First-principles data

crystal; symmetry; case; functional; remark; result; measured
tetragonal CsPbBr₃; No. 140; -; DFT-r2SCAN; -; total energy with respect to the Pnma structure 7.19 meV/atom; -
tetragonal SrCaHf₂O₆; No. 121; -; PBE0@PBE; -; theoretical bandgap energy 6.76 eV; -
FeCoGa; I4mm; -; PBEsol+SOC; -; "density of states N(E) averaged over approximately E_F ± 0.2 eV 0.702 states/eV per atom; highest spin magnetic moment among all atomic sites 2.216 μB; maximum on-site orbital magnetic moment (absolute value) 0.054 μB"; -
tetragonal RbCl₂; No. 139; biaxial ε_∥ = -1.5%, (110) plane; DFT-HSE06; -; "theoretical direct band gap 4.188 eV; directionally averaged hole effective mass (harmonic mean) 1.509 mₑ; E_strained − E_unstrained 1.143 meV/atom; average in-plane normal stress (+ tensile, − compressive) -0.324 GPa"; -
trigonal Fe₃Co₃Cu₄; No. 156; -; DFT-HSE06; -; ΔH_f 0.06 eV atom⁻¹; -
rhombohedral TiTa₂GeC₄; No. 160; -; DFT-PBEsol; -; cell volume per atom 10.7 A^3/atom; -
TiScO3; Pm-3m; -; DFT-r2SCAN; -; cell volume per atom 11.1 A^3/atom; -
MgZn2O3; P-3m1; -; DD-r2SCANH; -; theoretical bandgap energy 4.22 eV; MgZn2O3 (alloy, P63mc): band gap 3.99 eV (film, optical transmission)
rhombohedral MgGeN₂; No. 166; -0.5% uniaxial deformation along [11̄00]; WC; -; cell volume per atom 9.7 A^3/atom; -
tetragonal Y₂AgCd; No. 123; biaxial ε_∥ = +1.2%, (001) plane; DFT-HSE06; -; theoretical bandgap energy 0.00 eV; -
tetragonal V₂Al; No. 139; -; RPA@r2SCAN; doubtful: it includes the strain energy of another functional's geometry; ΔH_f -0.19 eV atom⁻¹; -
tetragonal LaAgPb₂Al; No. 119; -; DFT-r2SCAN; -; ΔH_f -0.24 eV atom⁻¹; -